Simulation summary

When Mn₅As (#65) is calculated with r2SCAN meta-GGA, the ρλ product along the least favorable axis is 31.5 ×10⁻¹⁶ Ω m² and the degree of transport spin polarisation is -6 %.

We ran r2SCAN+U on Fr₂TiF₅ (#47) and found that its Ti-projected spin moment magnitude from a calculation with spin-orbit coupling is 0.71 μ_B.

We ran r2SCAN+rVV10 on Rb₂SrCdP₂ (#26) and found that its density-of-states mass of conduction electrons is 0.20 m₀, its N_C (300 K) is 2.3e+18 per cm³, its ΔE to next CB is 1.14 eV, its effective mass of a hole (m*_h) is 1.3 m₀, its effective hole mass for density of states calculations is 2.7 m₀ and its N_v at room temperature is 1.1e+20 per cm³.

We ran r2SCAN+rVV10 on Bi₂PdF₈ (#12) and found that its modulus of rigidity (G) is 34.0 GPa, its Young's modulus of elasticity is 88.7 GPa, its Poisson's ratio is 0.30, its volumetric mass density is 7.91 g/cm3, its bulk modulus under hydrostatic loading is 56.2 GPa and its universal elastic anisotropy index is 2.7.

We ran r2SCAN meta-GGA on ScCuZnIn (#216) and found that its density of states at the Fermi level is 0.29 per eV per atom.

We ran r2SCAN meta-GGA on Zr₄CP₂N (#164) and found that its ε_2 at 3 eV excluding the intraband (Drude) term is 12 and its ε_2 at 5 eV excluding the intraband (Drude) term is 8.8.

We ran r2SCAN meta-GGA on CuHg₂BSe₄ (#82) and found that its 11 component of the elastic stiffness tensor in Voigt notation is 92.9 GPa, its 12 component of the elastic stiffness tensor in Voigt notation is 56.7 GPa, its 13 component of the elastic stiffness tensor in Voigt notation is 56.1 GPa, its 33 component of the elastic stiffness tensor in Voigt notation is 78.9 GPa, its 44 component of the elastic stiffness tensor in Voigt notation is 33.4 GPa and its 66 component of the elastic stiffness tensor in Voigt notation is 33.1 GPa.

When Sc3Mn3Al7Si5 (P63/mmc) is calculated with r2SCAN meta-GGA, the volume-normalized absorption cross section of a small nanosphere in water (400–700 nm) is 11 μm²/μm³ and the volume-normalized absorption cross section of a small nanosphere in water (700–1350 nm) is 3.6 μm²/μm³.

When BaLaS₂ (#194) is calculated with r2SCAN+rVV10, the K_0 is 63 GPa.

We ran r2SCAN meta-GGA on YSc₅Mg₄ (#123) and found that its EFG tensor eigenvalue V_zz for Y is -2.15 ×10²¹ V/m² and its (V_xx − V_yy)/V_zz at the Y site is 0.55.

We ran r2SCAN meta-GGA on CaRu₄B₄ (#137) and found that its ε_2 at 3 eV excluding the intraband (Drude) term is 17 and its ε_2 at 5 eV excluding the intraband (Drude) term is 8.7.

When KRhO2 (R-3m) is calculated with r2SCAN meta-GGA, the effective mass of electrons in the (001) plane is 1.2 m₀ and the electron effective mass along c is 1.9 m₀.

When Bi₅CoFe₄O₁₅ (#1) is calculated with r2SCAN+U, the mean Bader basin volume V_Bader of Bi is 19.1 Å³, the mean Bader basin volume V_Bader of Co is 8.9 Å³, the mean Bader basin volume V_Bader of Fe is 8.5 Å³ and the mean Bader basin volume V_Bader of O is 13.3 Å³.

When NiCo2Te6 (P-31m) is calculated with r2SCAN+rVV10, the 11 component of the elastic stiffness tensor in Voigt notation is 128 GPa, the 12 component of the elastic stiffness tensor in Voigt notation is 57.1 GPa, the 13 component of the elastic stiffness tensor in Voigt notation is 31.0 GPa, the 33 component of the elastic stiffness tensor in Voigt notation is 48.0 GPa, the 44 component of the elastic stiffness tensor in Voigt notation is 17.0 GPa and the 15 component of the elastic stiffness tensor in Voigt notation is 9.4 GPa.

When FeSb₂O₃Br₂ (#2) is calculated with r2SCAN+U+rVV10, the maximum spin moment within an atomic sphere is 3.41 μ_B.

We ran r2SCAN meta-GGA on Sc2Ag2In (P4/mbm) and found that its In 5p electron count per atom (filled states) is 2.7 and its indium 5p band centre (filled states only, Fermi level at zero) is -2.36 eV.

When LaPO₄ (lanthanum phosphate) (#63) is calculated with r2SCAN+SOC, the r2SCAN-calculated gap including spin-orbit effects is 5.39 eV. When LaPO4 (P21/c) is measured, the optical gap is 8.0 eV (host exciton creation energy near 10 K).

When KNpBr₆ (#12) is calculated with r2SCAN+rVV10, the Np-projected spin moment magnitude from a calculation with spin-orbit coupling is 2.18 μ_B.

When Ag₄ZnGa₅ (#12) is calculated with r2SCAN meta-GGA, the ρλ product along the least favorable axis is 14.1 ×10⁻¹⁶ Ω m².

We ran r2SCAN meta-GGA on Mn₃Rh₁₂Ir (#123) and found that its N(E_F) including spin-orbit coupling is 1.02 per eV per atom and its atomisation energy per atom including spin-orbit effects is 5.12 eV per atom.

We ran r2SCAN meta-GGA on Ba₃Al₂Ge₄ (#12) and found that its ε_2 at 0.5 eV excluding the intraband (Drude) term is 8.2, its ε_2 at 0.75 eV excluding the intraband (Drude) term is 8.2, its ε_2 at 1 eV excluding the intraband (Drude) term is 11, its ε_2 at 1.25 eV excluding the intraband (Drude) term is 16, its ε_2 at 1.5 eV excluding the intraband (Drude) term is 18 and its ε_2 at 2 eV excluding the intraband (Drude) term is 18.

We ran r2SCAN meta-GGA on Sr₂Zn₂O₂TeSe (#156) and found that its Zn 3d electron count per atom (filled states) is 10, its mean energy of the filled zinc 3d states measured from the valence band edge is -6.75 eV, its O 2p electron count per atom (filled states) is 5.4, its mean energy of the filled oxygen 2p states measured from the valence band edge is -2.59 eV, its Te 5s electron count per atom (filled states) is 1.9 and its mean energy of the filled tellurium 5s states measured from the valence band edge is -11.11 eV.

When Pd₁₄GaTe (#38) is calculated with r2SCAN meta-GGA, the average QTAIM charge of Pd is -0.08 e, the average QTAIM charge of Ga is 0.69 e and the average QTAIM charge of Te is 0.44 e.

When TmPtAl (#62) is calculated with r2SCAN meta-GGA, the unscreened plasma frequency is 3.78 eV, the root-mean-square Fermi velocity is 5.12 ×10⁵ m/s, the figure of merit ρ_0λ is 19.3 ×10⁻¹⁶ Ω m², the plasma frequency along the direction where it is lowest is 3.03 eV, the ħω_p (max) is 4.12 eV and the electrical resistivity times electron mean free path (ρ·λ) for transport along the best axis is 16.4 ×10⁻¹⁶ Ω m².